{"compound": "YC6", "space_group": "Pm-3m", "method": "TPSS", "cell volume per atom [Å³ per atom]": 9.8}
{"compound": "ordered Zr0.5Ti0.5C", "space_group": "P4/nmm", "system": "(2+2) SL", "method": "DFT-PBEsol", "ΘD (elastic) [K]": 790.1}
{"compound": "AlB2-type MgB2", "space_group": "P6/mmm", "system": "at 5 GPa", "method": "DFT (LDA)", "cell volume per atom [Å³ per atom]": 9.0, "lab value": "MgB2 (P6/mmm) at ambient pressure: volume 9.68 Å³/atom (diffraction)"}
{"compound": "ordered Sn0.5Ge0.5", "space_group": "Pmma", "method": "DFT-PBEsol", "calculated band gap [eV]": 0.00}
{"compound": "monteponite (CdO)", "method": "DFT-PBEsol", "a [Å]": 4.690, "calculated density [g/cm3]": 8.267, "average nearest-neighbor distance ⟨dNN⟩ [Å]": 2.345, "distance from cadmium to the closest atom in its first coordination shell [Å]": 2.345, "first-shell Cd bond distance (max.) [Å]": 2.345, "lab value": "a = 4.69 Å (sodium chloride structure, 298 K), density 8150 kg/m³, or 8.15 g/cm³ (cubic, 298 K)"}
{"compound": "LuPd2Sn", "space_group": "Fm-3m", "method": "DFT-PBEsol", "single-crystal elastic constant C44 [GPa]": 48.74, "νH": 0.389, "longitudinal sound speed in the polycrystalline material [km/s]": 3.893, "transverse elastic wave velocity in the polycrystal [km/s]": 1.659, "ΘD (elastic) [K]": 212.5, "lab value": "Debye temperature 246 K (cubic L21 Heusler, ceramic, calorimetric, relaxation calorimetry)"}
{"compound": "Fe3Ag", "space_group": "Pm-3m", "method": "DFT-PBE", "D(E) averaged from about 0.4 eV below to about 0.4 eV above EF [states/eV per atom]": 0.922, "spin polarization ratio near the Fermi energy [%]": -63.33, "highest spin magnetic moment among all atomic sites [Bohr magnetons]": 2.625}
{"compound": "LiAsCl6", "space_group": "R-3", "method": "DFT-PBEsol", "remark": "doubtful", "average high-frequency dielectric constant": 4.488, "n_avg (long-wavelength limit, mean over directions)": 2.119}
{"compound": "ZnSe", "system": "(001) biaxial strain, ε = +1.5%", "method": "GW (G0W0@PBE)", "calculated band gap [eV]": 2.22, "lab value": "unstrained ZnSe (F-43m): band gap 2.82 eV"}
{"compound": "TaVC2", "space_group": "P-6m2", "method": "DFT-PBEsol", "calculated density [g/cm3]": 10.39, "average nearest-neighbor distance ⟨dNN⟩ [Å]": 2.152, "a [Å]": 2.931, "lattice parameter c [Å]": 5.494, "mean distance between the vanadium site and the 6 closest atoms [Å]": 2.124}
{"compound": "rock-salt KCl", "space_group": "Fm-3m", "system": "at 8 GPa", "method": "DFT-PBEsol", "a [Å]": 5.772, "calculated density [g/cm3]": 2.575, "average nearest-neighbor distance ⟨dNN⟩ [Å]": 2.886, "distance from potassium to the closest atom in its first coordination shell [Å]": 2.886, "first-shell K bond distance (max.) [Å]": 2.886, "volumetric change [%]": -21.14, "lab value": "KCl (Fm-3m) at ambient pressure: a = 6.29 Å (298 K); KCl (cubic, Fm-3m) at ambient pressure: density 1.98 g/cm³ (298 K)"}
{"compound": "NaCl-type CaS", "system": "uniaxial [001] strain of +1.2%", "method": "DFT-PBE", "calculated Eg^dir [eV]": 3.198, "lab value": "unstrained CaS (Fm-3m): smallest direct gap 5.3 eV"}
{"compound": "RuCu2Al", "space_group": "P-3m1", "method": "DFT-r2SCAN", "bulk modulus B [GPa]": 179}
{"compound": "AlB2P2As", "space_group": "I-4m2", "system": "+1% uniaxial strain along [001]", "method": "r2SCAN+D4", "cell volume per atom [Å³ per atom]": 15.0}
{"compound": "CsCl-type RuSi", "space_group": "Pm-3m", "method": "DFT-PBEsol", "bulk modulus B [GPa]": 277}
{"compound": "layered LiNbO2", "system": "(0001) biaxial strain, ε = -0.75%", "method": "DFT-PBEsol", "cell volume per atom [Å³ per atom]": 9.3, "lab value": "unstrained LiNbO2 (P63/mmc): volume 9.66 Å³/atom (diffraction)"}
{"compound": "ordered K2Te0.25Se0.75", "space_group": "Pm-3m", "method": "DFT-PBEsol", "calculated density [g/cm3]": 2.426, "average nearest-neighbor distance ⟨dNN⟩ [Å]": 3.335, "a [Å]": 7.740, "mean bond length at the Te site for 8-fold coordination [Å]": 3.430, "mean bond length at the Se site for 8-fold coordination [Å]": 3.326}
{"compound": "L12 ScAl3", "method": "DFT-PBEsol", "calculated density [g/cm3]": 3.099, "average nearest-neighbor distance ⟨dNN⟩ [Å]": 2.879, "a [Å]": 4.071, "mean distance between the aluminum site and the 12 closest atoms [Å]": 2.879, "lab value": "density 3.032 g/cm³ (X-ray density), a = 4.103 Å (L12 ordered cubic, 300 K)"}
{"compound": "cubic perovskite LiBaF3", "method": "WC", "cell volume per atom [Å³ per atom]": 12.6}
{"compound": "Ru2CuAl", "space_group": "Fm-3m", "method": "PET-MAD-S 1.6 (machine-learned potential)", "remark": "without LO-TO splitting", "highest optical phonon frequency at Γ [cm⁻¹]": 321}
{"compound": "AlBNAs", "space_group": "R3m", "system": "(10-10) biaxial strain, ε = +2.4%", "method": "DFT-r2SCAN", "εzz (z normal to the (10-10) plane) [%]": -0.813}
{"compound": "MgGeN2", "space_group": "I-42d", "method": "DFT (LDA)", "remark": "without LO-TO splitting", "highest optical phonon frequency at Γ [cm⁻¹]": 754}
{"compound": "Sr4Se3S", "space_group": "Pm-3m", "method": "r2SCANh", "remark": "doubtful: it includes the strain energy of another functional's geometry", "mixing energy relative to SrS and SrSe in the Fm-3m structure [meV/atom]": 10.26}
{"compound": "ordered AlP0.5Sb0.5", "space_group": "P-4m2", "method": "PET-OMAD-S (machine-learned potential)", "single-crystal elastic constant C44 [GPa]": 42.19, "νH": 0.282, "estimated Vickers hardness (empirical correlation) [GPa]": 5.008, "longitudinal sound speed in the polycrystalline material [km/s]": 5.574, "transverse elastic wave velocity in the polycrystal [km/s]": 3.073, "ΘD (elastic) [K]": 351.4}
{"compound": "β-SrBr2", "space_group": "Fm-3m", "method": "PET-OMAD-S (machine-learned potential)", "Hill-averaged shear modulus GH [GPa]": 10.81, "VRH Young's modulus [GPa]": 28.98, "single-crystal elastic constant C11 [GPa]": 61.08, "single-crystal elastic constant C12 [GPa]": 14.86, "single-crystal elastic constant C44 [GPa]": 6.14, "νH": 0.340}
{"compound": "CaZn5", "space_group": "P6/mmm", "method": "PET-OMAD-S (machine-learned potential)", "bulk modulus B [GPa]": 70}
{"compound": "fluorite CaF2", "method": "DFT-PBEsol", "νH": 0.293, "longitudinal sound speed in the polycrystalline material [km/s]": 6.648, "transverse elastic wave velocity in the polycrystal [km/s]": 3.598, "ΘD (elastic) [K]": 504.4, "lab value": "Poisson's ratio 0.29 (fluorite), longitudinal speed of sound 6800 m/s, transverse speed of sound 3.67 km/s (295.5 K, Hill average of single-crystal constants), Debye temperature 508 K (calorimetric, low-temperature heat capacity)"}
{"compound": "ordered ZnTe0.25S0.75", "space_group": "P-43m", "method": "PET-OMAD-S (machine-learned potential)", "bulk modulus B [GPa]": 67}
{"compound": "antifluorite Li2Se", "space_group": "Fm-3m", "system": "at 2 GPa", "method": "vdW-DF-cx", "cell volume per atom [Å³ per atom]": 17.3, "lab value": "Li2Se (Fm-3m) at ambient pressure: volume 18.05 Å³/atom (diffraction)"}
{"compound": "LaZn", "space_group": "Pm-3m", "system": "(110) biaxial strain, ε = -1.5%", "method": "DFT-PBEsol", "cell volume per atom [Å³ per atom]": 24.6, "lab value": "unstrained LaZn (Pm-3m): volume 26.37 Å³/atom (diffraction)"}
{"compound": "V3Ir", "space_group": "Pm-3n", "system": "lattice fixed to that of Ti3Ir", "method": "DFT-PBEsol", "D(E) averaged from about 0.2 eV below to about 0.2 eV above EF [states/eV per atom]": 0.802}
{"compound": "B1 SrTe", "method": "revPBE+D3(BJ)", "cell volume per atom [Å³ per atom]": 35.6}